Computed values

Zn2SrCs2S4 (space group C2/m) / r2SCAN meta-GGA / static dielectric constant 9
Sn2Al3PtCa3 (space group P-62m) / r2SCAN meta-GGA / computed band gap 0.0 eV
Ir2ZnSe4 (space group Fd-3m) / r2SCAN meta-GGA / electron effective mass 0.27 electron masses
GaAlCdSe3Te (space group P1), (100) plane strained biaxially by +3%, remaining dimensions unchanged / r2SCAN meta-GGA / mean distance to the nearest neighbour 2.498 Å / shortest distance from Ga to its first shell of neighbours 2.446 Å / longest distance from Ga to its first shell of neighbours 2.630 Å
MnSeF (space group P3m1), +1.5% shear strain between [11-20] and [1-100] / r2SCAN meta-GGA / magnetic moment 1.3 μB per atom
GaIn4As5 (space group R3m) / HSE06 hybrid DFT / computed smallest direct gap 0.291 eV; vs experiment: In0.8Ga0.2As (alloy, zinc blende, F-43m): band gap 0.52 eV (film, 300 K, photoluminescence)
MgZnAsI (space group R-3m) / r²SCAN0 / computed band gap 2.5 eV
CdCuAgSiSe4 (space group I-4) / r2SCAN meta-GGA / volume 24 Å³ per atom
InRhTiMg (space group F-43m) / PET-OMAD-S+D3(BJ) (machine-learned potential) / shear modulus (Hill average) 40.45 GPa / Young's modulus (Hill average) 110.6 GPa / elastic constant C11 161.5 GPa / elastic constant C12 127.2 GPa / elastic constant C44 70.95 GPa / Poisson's ratio (Hill average) 0.367
ZnSr2NAs (space group P2_1/m) / PBEsol+D3(BJ) / hole mass (harmonic mean over directions) 0.177 m_e
RuCoNbSi2 (space group I-4m2), at the lattice parameters of NbCoNiSi2 / HSE06 hybrid DFT (remark: doubtful: the cells may be in different spin or electronic states, so their differences needn't come from the stated change) / lowest optical phonon at the zone centre (negative if imaginary) 127.8 cm⁻¹
NiRaBr6 (space group R-3m), at the lattice parameters of RaPdBr6 / optB86b-vdW / density of states within about 0.2 eV of the Fermi level 0.492 states/eV per atom